tetragonal RbKO [P42/mmc, No. 131] by r²SCAN => cell volume per atom 24 Å^3/atom
orthorhombic Mg2Cd3S4Se [Imm2, No. 44] by PBEsol => cell volume per atom 24 Å^3/atom
tetragonal AgLiHgSiS4 [I-4, No. 82] by PBEsol+D3(BJ) => cell volume per atom 20 Å^3/atom
rhombohedral P [R-3m, No. 166] by SevenNet-0+D3(BJ) (machine-learned potential) => cell volume per atom 24 Å^3/atom [measured: P (Cmce): volume 19.03 Å³/atom (293 K, diffraction)]
hexagonal GdCo3B2 [P6/mmm, No. 191] by r²SCAN => cell volume per atom 11 Å^3/atom [measured: volume 11.15 Å³/atom (diffraction)]
tetragonal GeSi3 [P-4m2, No. 115], under an applied pressure of 6 GPa by PBEsol => cell volume per atom 20 Å^3/atom
monoclinic TiGe3O8 [P2/m, No. 10] by rigid-ion Morse (force field) => cell volume per atom 10 Å^3/atom
tetragonal LiPdH [P4/mmm, No. 123] by r²SCAN+SOC => cell volume per atom 10 Å^3/atom
fluorite-type PtGa2 [Fm-3m], -1% uniaxial strain along [001] by r²SCAN => cell volume per atom 17 Å^3/atom [measured: unstrained PtGa2 (Fm-3m): volume 17.21 Å³/atom (diffraction)]
rhombohedral Al8PAs3Sb4 [R3m, No. 160] by PET-MAD-S 1.6 (machine-learned potential) => cell volume per atom 26 Å^3/atom
tetragonal NiPtAl2 [P4/mmm, No. 123] by r²SCAN => cell volume per atom 13 Å^3/atom
beta-cristobalite SiO2 [I-42d, No. 122], -1% uniaxial strain parallel to [110] by non-SCC DFTB (tight binding) => cell volume per atom 14 Å^3/atom [measured: unstrained SiO2 (P3121): volume 12.58 Å³/atom (diffraction)]